Simulation summary

[MVS] tetragonal Sn4ZnTe5 (I4, #79): calculated VBM–CBM gap = 0.00 eV
[GW (G0W0 from PBEsol)] B2 CoFe: calculated VBM–CBM gap = 0.00 eV [measured: CoFe (phase not stated): band gap 0 eV (metallic, no gap)]
[r2SCAN] CaGe (Cmcm): longest Ge–neighbour distance in the first coordination sphere = 2.585 Å
[r2SCAN] cubic LiTiRhPb (F-43m, #216): volume = 16.1 Å^3/atom
[rev-vdW-DF2] cubic Ag3Cu (Pm-3m, #221) (remark: doubtful): mean carrier speed at the Fermi energy = 9.867 10⁵ m/s
[PBEsol] NaYO2 (I41/amd): volume = 13.4 Å^3/atom [measured: NaYO2 (C2/c): volume 13.62 Å³/atom (diffraction)]
[r²SCAN+D3(BJ)] rhombohedral ZnTiF6 (R-3, #148) (remark: without LO-TO splitting): highest Γ-point phonon frequency = 654 cm⁻¹
[r2SCAN] YPd2Al (P63/mmc): volume = 18.7 Å^3/atom
[HSE12s] trigonal Zr2Te (P-3m1, #164): volume = 24.4 Å^3/atom
[PBEsol] rhombohedral ZrN (R3m, #160): electrical resistivity at 300 K = 34.9 μΩ-cm [measured: ZrN (NaCl type, Fm-3m): resistivity 13.6 μΩ cm (298 K)]
[MACE-MPA-0+D3(BJ) (machine-learned potential)] monoclinic Te2O2SeS (Pm, #6): highest Gamma-point phonon wavenumber of the calculated cell = 558.2 cm⁻¹
[r²SCAN-L] MgAuSb (F-43m): volume = 22.9 Å^3/atom
[HSE06] Mg4Hg3S6Se (R3m), at 1 GPa: volume = 24.1 Å^3/atom
[PET-OMat-S (machine-learned potential)] orthorhombic Nb3WSn2 (Amm2, #38): volume = 18.9 Å^3/atom
[BLYP] cubic LiScNiSi (F-43m, #216), +2.4% equibiaxial strain in (001) (remark: doubtful: the differences between the cells may be largely numerical noise or rounding; without LO-TO splitting): highest Γ-point phonon frequency = 430 cm⁻¹
[PET-OMat-S (machine-learned potential)] tetragonal HfNi6Al (P4/mmm, #123): volume = 12.0 Å^3/atom
[r²SCAN+D3(BJ)] monoclinic F (C2/m, #12), at a pressure of 3 GPa (remark: without LO-TO splitting): highest Γ-point phonon frequency = 1033 cm⁻¹
[PBEsol] tetragonal Sr2TeH2 (I4/mmm, #139): min. optical phonon freq. at Γ (imag. as negative) = 89.53 cm⁻¹, mean clamped-ion dielectric constant = 6.029, polarization-averaged long-wavelength refractive index = 2.455, signed birefringence (nε − nω) = 0.003
[r2SCAN] tetragonal Cs2CaCdSb2 (P-4m2, #115): calculated lowest direct band-gap energy E_dir = 1.093 eV
[HSE06] CdZnTe2 (Pmc21), +3% shear strain between [100] and [001]: calculated VBM–CBM gap = 1.79 eV
[WC] Ba2Ca3Bi2O2 (P-4m2): direction-averaged hole mass mh (harmonic mean) = 0.192 m0, highest Gamma-point phonon wavenumber of the calculated cell = 426.3 cm⁻¹
[HSE12s] tetragonal NbCu2Zn3 (P4/mmm, #123): electronic DOS in a window of about ±0.2 eV centered on the Fermi energy = 0.283 states/eV per atom
[AM05] tetragonal PdNi2ZnCd2 (I4mm, #107): electronic DOS in a window of about ±0.4 eV centered on the Fermi energy = 0.431 states/eV per atom, energy of mixing ΔE_mix (reference states: PdNi2Zn3 and PdNi2Cd3, both in space group P4/mmm) = 30.65 meV per atom
[MACE-MPA-0 (machine-learned potential)] rhombohedral Mg2Zn3Se5 (R3m, #160): volume = 25.1 Å^3/atom